First-principles data

DFT-PBE gives alpha-Al2O3 (R-3c) (-2.4% biaxial strain in the (0001) plane) a harmonic mean of the directional hole effective masses of 1.232 m₀, a strain energy of 18.64 meV atom⁻¹ and an average in-plane stress (σ_xx + σ_yy)/2 (tensile > 0) of -14.34 GPa.

SevenNet-l3i5 (machine-learned potential) predicts that Cu2Co2AsSb (P4mm) (-0.75% uniaxial strain along [110]) has a strain energy of 0.185 meV atom⁻¹ and a stress along the uniaxial loading direction (positive for tension) of -0.553 GPa.

DFT-PBEsol predicts that tetragonal CuAgCl2 (copper silver chloride) (P-4m2) (2 GPa) (remark: doubtful) has a lattice parameter c of 6.136 Å.

PET-OMat-S+D3(BJ) (machine-learned potential) predicts that Cd2SeTe (R3m) (+1.5% biaxial strain in the (0001) plane) has a strain energy of 3.205 meV atom⁻¹ and an average in-plane stress (σ_xx + σ_yy)/2 (tensile > 0) of 1.069 GPa.

PBE+D3(BJ) gives laitakarite (Bi4Se3) (biaxial ε_∥ = +1.6%, (0001) plane) a strain energy of 3.173 meV atom⁻¹ and an average in-plane stress (σ_xx + σ_yy)/2 (tensile > 0) of 1.063 GPa.

PBE+D3(BJ)+U predicts that Zn6S2Se3Te (P3m1) (+4.5% shear strain between [0001] and [1-100]) has a harmonic mean of the directional hole effective masses of 0.320 m₀.

rev-vdW-DF2 predicts that WMo3Se8 (P-6m2) (+1% uniaxial strain along [1-100]) has a strain energy of 1.060 meV atom⁻¹ and a stress along the uniaxial loading direction (positive for tension) of 1.599 GPa.

PBE0@PBE gives monoclinic CdAl4O7 (cadmium aluminum oxide) (C2/c) (uniaxial [100] strain of -1.2%) a calculated band gap E_g of 5.63 eV.

PBE+D3(BJ) predicts that monoclinic NbWS2Se2 (Pm) (+1.5% axial strain along [010] at fixed cross-section) has an avg. NN distance r_NN of 2.476 Å, a minimum distance from S to its nearest neighbors of 2.420 Å and a d_max from S to its first coordination shell of 2.446 Å.

MACE-MPA-0 (machine-learned potential) gives orthorhombic intermetallic CoFe (Cmm2) (biaxial ε_∥ = +4.5%, (010) plane) a cell volume per atom of 12.2 A^3/atom. Experiment gives unstrained CoFe (Pm-3m) a volume of 11.66 Å³/atom (diffraction).

PBE+D3(BJ) predicts that hexagonal gallium monosulfide (P6_3mc) has an energy relative to the P-6m2 phase of 0.20 meV atom⁻¹.

DFT-PBEsol gives orthorhombic Sr2SnZrO6 (strontium tin zirconium oxide) (Pmm2) (remark: doubtful) a harmonic mean of the directional hole effective masses of 1.348 m₀.

PBE0 predicts that orthorhombic InB2N2P (Amm2) has a calculated band gap E_g of 2.13 eV.

PET-OMat-S+D3(BJ) (machine-learned potential) predicts that monoclinic InScAlN3 (indium scandium aluminum nitride) (P2_1) (remark: without LO-TO splitting) has a highest-frequency Γ mode without LO–TO splitting of 688 cm⁻¹.

PET-OMat-S (machine-learned potential) predicts that orthorhombic intermetallic Rh5Ni3 (Cmm2) has a lowest Γ-point phonon frequency excluding acoustic modes (imaginary reported as negative) of 116.3 cm⁻¹.

rSCAN gives fcc platinum a near-Fermi-level density of states (DOS, window half-width ≈ 0.2 eV) of 1.758 states/eV per atom, an average Fermi velocity of 4.325 10⁵ m/s, a VRH shear modulus G of 49.02 GPa, a Hill-averaged Young's modulus of 138.8 GPa, an elastic stiffness coefficient c11 of 327.1 GPa and an elastic stiffness coefficient c12 of 245.2 GPa. When Pt (Fm-3m) is measured, the shear modulus is 61 GPa (polycrystal, 291 K, pure, cast), the Young's modulus is 169 GPa (polycrystal, 293 K, annealed at 700 C, dynamic), the C11 is 346.7 GPa (fcc, 298 K) and the C12 is 245.8 GPa (single crystal, 300 K, inelastic X-ray scattering).

PBE+D3(BJ) predicts that PbCdSeTe (Pmm2) has a harmonic mean of the directional hole effective masses of 0.538 m₀.

DFT-PBE predicts that cubic TiPtSi (titanium platinum silicide) (F-43m) (uniaxial [001] strain of +0.5%) has a lowest Γ-point phonon frequency excluding acoustic modes (imaginary reported as negative) of 246.8 cm⁻¹, a direction-averaged optical dielectric constant of 18.29 and a n_∞ (orientational average) of 4.276.

DFT (LDA) gives Hf3SnO8 (P-43m) (at 2.5 GPa) a CBM effective mass of 0.87 m₀.

DFT-r2SCAN predicts that monoclinic Pb3Cd2Se5 (lead cadmium selenide) (C2/m) (biaxial ε_∥ = +1%, (001) plane) has a strain energy of 1.550 meV atom⁻¹ and an average in-plane stress (σ_xx + σ_yy)/2 (tensile > 0) of 1.016 GPa.

DFT (LDA) gives TaSi4C3Ge2 (P3m1) a near-Fermi-level density of states (DOS, window half-width ≈ 0.2 eV) of 0.377 states/eV per atom.

DFT-PBEsol gives spinel ZnNi2O4 a cell volume per atom of 9.7 A^3/atom.

DFT-PBE predicts that WZ indium(III) arsenide (ε_biax = -4.5% in the (0001) plane, all other strains zero) has a lowest Γ-point phonon frequency excluding acoustic modes (imaginary reported as negative) of 33.89 cm⁻¹.

DFT-PBE predicts that cubic silver(I) iodide (Fm-3m) has a cell volume per atom of 29.3 A^3/atom. Experiment gives AgI (P6mm) a volume of 34.45 Å³/atom (diffraction).